Formula, Symmetry, System, observed, Functional, Remark, Result
CaAlAg4, F-43m, -, -, r2SCAN-L, -, cell volume per atom 20.1 Å3/atom
Ac₂O₃, #164, -, -, DFT (PBEsol), -, mean clamped-ion dielectric constant 4.619; direction-averaged n(0) 2.149; signed birefringence (n_ε − n_ω) 0.027
CaRhAlSi2, I-4m2, -, -, DFT (LDA), -, DOS near E_F (about ±0.2 eV) 0.317 states/eV per atom
TiGe, P213, -, -, DFT (PBEsol), -, E_f -0.54 eV/atom
Al₃Ge₃Nb₂Ni₄, #139, -, -, DFT (r2SCAN), -, frequency of the lowest Γ-point optical mode (negative values denote imaginary frequencies) 85.43 cm⁻¹
MoNbPtRu, #47, -, -, DFT (r2SCAN), -, resistivity ρ at 300 K 11.7 micro-ohm cm
HfLi₂Se₅Sr₂, #12, -, -, BEEF-vdW, -, computed direct band gap 1.123 eV
Mn₃Sn, #221, -, -, AM05, not the ground state, magnetization M 2.37 Bohr magnetons per atom
MgO₃Zn₂, #156, external pressure of 20 GPa, "MgO3Zn2 (alloy, P63mc): band gap = 3.99 eV (film, optical transmission)", hybrid DFT (HSE06), -, computed bandgap energy 3.27 eV
Ag₂Al₂La, #139, -, -, vdW-DF3-opt2, -, DOS near E_F (about ±0.2 eV) 0.607 states/eV per atom
AsBeNa, #129, -, -, DFT (PBEsol), -, frequency of the lowest Γ-point optical mode (negative values denote imaginary frequencies) 101.3 cm⁻¹; mean clamped-ion dielectric constant 8.596; direction-averaged n(0) 2.932
C₂Hf₃N₂Ta, #65, -, -, PET-OMat-S (machine-learned potential), -, B_0 264 GPa